CsTm(SeO3)Cl2 (P21/c): theory against experiment

Volume. Calculations give 24.67 Å³/atom with r²SCAN. Measurements give 24.56 Å³/atom (diffraction).